r2SCAN0 run on GaAl5N5P (space group R3), C substituting for N (site 2 of 3), 1 in 10 finished: calculated largest Eg near the Fermi energy = 2.757 eV, calculated E_gap (HOMO-LUMO) = 0.000 eV, net spin magnetic moment per cell = 1 μB, largest atomic spin magnetic moment = 0.249 μB
DFT-PBEsol run on C5GeSi4Sn2 (space group P2), neutral point defect V_C (site 1 of 3), calculated in a cell of 24 atoms finished: calculated largest Eg near the Fermi energy = 0.250 eV, calculated E_gap (HOMO-LUMO) = 0.250 eV
DFT-HSE06 run on In2GaAl3Sb6 (space group Pmm2), neutral Al vacancy (site 2 of 2), 48-atom cell finished: calculated largest Eg near the Fermi energy = 0.744 eV, calculated E_gap (HOMO-LUMO) = 0.000 eV
HISS run on Br2I2Nb (space group Immm), point defect S_Br, 1 in every 12 substituted finished: calculated largest Eg near the Fermi energy = 1.936 eV, calculated E_gap (HOMO-LUMO) = 1.936 eV, net spin magnetic moment per cell = 1 μB, largest atomic spin magnetic moment = 0.695 μB
DFT-HSE06 run on silicon dioxide (SiO2) (space group P2_12_12_1), point defect Mg_Si (site 2 of 2), 1 in every 16 substituted finished: calculated largest Eg near the Fermi energy = 5.424 eV, calculated E_gap (HOMO-LUMO) = 0.765 eV, net spin magnetic moment per cell = 2 μB, largest atomic spin magnetic moment = 0.390 μB [experiment: undoped SiO2 (amorphous, fused silica): band gap = 8.7 eV]
r2SCAN+D3(BJ)-ATM run on HC2N3 (space group Cmc21), neutral H vacancy, 48-atom cell finished: calculated largest Eg near the Fermi energy = 3.564 eV, calculated E_gap (HOMO-LUMO) = 1.189 eV
DFT-HSE06 run on hexagonal-diamond Ge (space group P63/mmc) finished: calculated largest Eg near the Fermi energy = 0.397 eV, calculated E_gap (HOMO-LUMO) = 0.397 eV
vdW-DF-C09 run on Hf2Sn2PtSe10, As substituting for Se (site 3 of 10) in a sheet, 10% As finished: calculated largest Eg near the Fermi energy = 0.311 eV, calculated E_gap (HOMO-LUMO) = 0.000 eV
DFT-HSE06 run on BiCaIO2 (space group Cmcm) finished: calculated largest Eg near the Fermi energy = 3.774 eV, calculated E_gap (HOMO-LUMO) = 3.774 eV
TM run on Br4Cs3Rb (space group I4/mmm) finished: calculated largest Eg near the Fermi energy = 4.232 eV, calculated E_gap (HOMO-LUMO) = 4.232 eV
DD-RSH-CAM run on Cd2GaNaO4 (space group I-42m), neutral point defect O_i, calculated in a cell of 40 atoms finished: calculated largest Eg near the Fermi energy = 3.624 eV, calculated E_gap (HOMO-LUMO) = 3.624 eV
DFT-PBEsol run on CdMgO3Zn (space group P2/m) finished: calculated largest Eg near the Fermi energy = 0.474 eV, calculated E_gap (HOMO-LUMO) = 0.474 eV
DFT-HSE06 run on CaO5TeZn (space group C2/c), neutral point defect V_Zn, calculated in a cell of 32 atoms finished: calculated largest Eg near the Fermi energy = 2.459 eV, calculated E_gap (HOMO-LUMO) = 0.000 eV, net spin magnetic moment per cell = 2 μB, largest atomic spin magnetic moment = 0.419 μB
DFT-PBEsol run on ilmenite-type ZnTiO3 (space group R-3), Ir substituting for Zn, 1 in 14 finished: calculated largest Eg near the Fermi energy = 1.515 eV, calculated E_gap (HOMO-LUMO) = 0.000 eV [experiment: undoped ZnTiO3 (R-3): band gap = 3.1 eV]
DFT-HSE06 run on orthorhombic germanium monosulfide (space group Pnma), point defect Ru_Ge, 1 in every 16 substituted finished: calculated largest Eg near the Fermi energy = 1.746 eV, calculated E_gap (HOMO-LUMO) = 1.746 eV [experiment: undoped GeS (orthorhombic, Pnma): band gap = 1.65 eV (direct)]
RS-DDH run on Cl6IrNaRb2 (space group I4/m) finished: calculated largest Eg near the Fermi energy = 4.517 eV, calculated E_gap (HOMO-LUMO) = 4.517 eV
mBEEF run on AlO6Sc3 (space group Cmc2_1), point defect S_O (site 2 of 4), S doping level: 8.33% finished: calculated largest Eg near the Fermi energy = 4.274 eV, calculated E_gap (HOMO-LUMO) = 4.274 eV
PBE0 run on Br4KPdRb (space group Pmmm) finished: calculated largest Eg near the Fermi energy = 3.466 eV, calculated E_gap (HOMO-LUMO) = 3.466 eV
DFT-PBEsol run on alpha-lead monoxide (space group P4/nmm), point defect Ag_Pb, Ag doping level: 25% finished: calculated largest Eg near the Fermi energy = 0.539 eV, calculated E_gap (HOMO-LUMO) = 0.000 eV [experiment: undoped PbO (tetragonal alpha-PbO (litharge), P4/nmm): band gap = 1.8 eV (single crystal, reflectivity)]
HISS run on GaNbO4 (space group P2/c), Ta substituting for Nb, 1 in 8 (remark: doubtful: the cell isn't fully relaxed) finished: calculated largest Eg near the Fermi energy = 5.686 eV, calculated E_gap (HOMO-LUMO) = 5.686 eV
DFT-HSE06 run on Ca2TiO4 (space group Fddd), neutral Ti vacancy, 28-atom cell (remark: doubtful: the run may have ended in a false, metastable or unconverged electronic or spin state) finished: calculated largest Eg near the Fermi energy = 1.402 eV, calculated E_gap (HOMO-LUMO) = 1.185 eV, net spin magnetic moment per cell = 4 μB, largest atomic spin magnetic moment = 0.987 μB
CAM-B3LYP run on CdO2Zn (space group R3m) finished: calculated largest Eg near the Fermi energy = 4.301 eV, calculated E_gap (HOMO-LUMO) = 4.301 eV
mTASK run on Ge2Si5Sn (space group Amm2) finished: calculated largest Eg near the Fermi energy = 0.428 eV, calculated E_gap (HOMO-LUMO) = 0.428 eV
revTPSS run on MgPb3S2Se2 (space group R3m), point defect Sb_Pb (next to 6 S), 1 in every 12 substituted finished: calculated largest Eg near the Fermi energy = 0.249 eV, calculated E_gap (HOMO-LUMO) = 0.000 eV
DFT-HSE06 run on Cd4Se5TeZn2 (space group Cm), neutral point defect V_Cd (site 4 of 4), calculated in a cell of 36 atoms finished: calculated largest Eg near the Fermi energy = 1.630 eV, calculated E_gap (HOMO-LUMO) = 0.000 eV
DFT-HSE06 run on Ge13Sn (space group R3m), neutral point defect H_i, calculated in a cell of 42 atoms finished: calculated largest Eg near the Fermi energy = 0.304 eV, calculated E_gap (HOMO-LUMO) = 0.000 eV
HSE12s run on chalcopyrite cadmium germanium arsenide finished: calculated largest Eg near the Fermi energy = 0.547 eV, calculated E_gap (HOMO-LUMO) = 0.547 eV [experiment: band gap = 0.57 eV]
PBE0-1/3 run on GdNaSe2 (space group R-3m) finished: calculated largest Eg near the Fermi energy = 3.505 eV, calculated E_gap (HOMO-LUMO) = 3.505 eV, largest atomic spin magnetic moment = 7.039 μB
DFT-HSE06 run on strontium dialuminate (SrAl4O7) (space group C2/c), point defect As_Al (site 1 of 2), 1 in every 16 substituted finished: calculated largest Eg near the Fermi energy = 4.861 eV, calculated E_gap (HOMO-LUMO) = 4.861 eV [experiment: SrAl4O7 (C2/c): optical gap = 5.11 eV (powder, doped with 15% Dy3+, combustion synthesis, UV absorption)]
CAM-B3LYP run on BC2CsF8 (space group P2_1/m) finished: calculated largest Eg near the Fermi energy = 11.72 eV, calculated E_gap (HOMO-LUMO) = 11.72 eV
DFT-r2SCAN run on CdHgTe4Zn2 (space group P-4m2) finished: calculated largest Eg near the Fermi energy = 0.882 eV, calculated E_gap (HOMO-LUMO) = 0.882 eV
DFT-HSE06 run on GaMg2O8Sc3 (space group Cm) finished: calculated largest Eg near the Fermi energy = 5.192 eV, calculated E_gap (HOMO-LUMO) = 5.192 eV